Task: estimate the rMS-RPBEl result for GaAl$_{2}$BN$_{4}$ (No. 121) (3 GPa).
Answer: calculated E$_{g}$^dir 3.339 eV

Q: What does HSE06 hybrid DFT give for ordered Ge$_{1.5}$Si$_{1.5}$C (No. 25) (1.5 GPa)?
A: The calculated E$_{g}$^dir is 0.399 eV.

Q: What does GLLB-SC give for K$_{2}$PdSe$_{2}$ (No. 71)?
A: The calculated E$_{g}$^dir is 2.146 eV.

Task: estimate the HSE06 hybrid DFT result for RaB$_{2}$H$_{6}$ (No. 160).
Answer: calculated E$_{g}$^dir 5.050 eV and m$_{h}$* (harmonic average over directions) 1.204 m_0

Q: What does HISS+SOC give for tetragonal BaO$_{2}$ (No. 139)?
A: The calculated E$_{g}$^dir is 4.563 eV.

Q: What does r²SCAN+rVV10 give for Mg3BN3 (P63/mmc)?
A: The calculated E$_{g}$^dir is 1.766 eV.

Task: estimate the DD-r²SCANH result for Ca$_{3}$STe$_{2}$ (No. 139).
Answer: calculated E$_{g}$^dir 3.092 eV

Task: estimate the HSE06 hybrid DFT result for ordered Sr$_{2}$Cd$_{0.5}$Hg$_{0.5}$As$_{2}$ (No. 8) (+1% biaxial strain parallel to (001)).
Answer: calculated E$_{g}$^dir 0.848 eV, total energy per atom referenced to zero strain 1.551 meV/atom and average in-plane stress (tensile positive) 0.846 GPa

Task: estimate the HSE06 hybrid DFT result for Cs2MgI4 (I4/mmm).
Answer: calculated E$_{g}$^dir 3.795 eV

Task: estimate the evGW0@PBEsol result for ordered Sc$_{0.5}$In$_{0.25}$Al$_{0.25}$N (No. 10) (uniaxially strained by +2.4% along [100]).
Answer: calculated E$_{g}$^dir 3.012 eV

Q: What does DFT (PBEsol) give for K$_{6}$S$_{2}$Se (No. 139)?
A: The calculated E$_{g}$^dir is 2.252 eV.

Task: estimate the DD-r²SCANH result for SnPS$_{3}$ (No. 148).
Answer: calculated E$_{g}$^dir 2.668 eV

Q: What does HSE06 hybrid DFT give for K2NiF4-type Ca$_{2}$SiO$_{4}$ (No. 139)?
A: The calculated E$_{g}$^dir is 6.957 eV.

Q: What does HSE06 hybrid DFT give for AlSiCN (No. 156) (+2.4% biaxial strain parallel to (0001), zero out-of-plane strain)?
A: The calculated E$_{g}$^dir is 5.033 eV.

Task: estimate the DFT-LDA result for CaMg$_{2}$N$_{2}$ (No. 164).
Answer: calculated E$_{g}$^dir 2.189 eV
As measured, it has a band gap of 3.25 eV (powder, optical reflectance).

Task: estimate the DD-RSH-CAM+SOC result for SbNTe (No. 14) (+3% biaxial strain parallel to (001), zero out-of-plane strain).
Answer: calculated E$_{g}$^dir 1.513 eV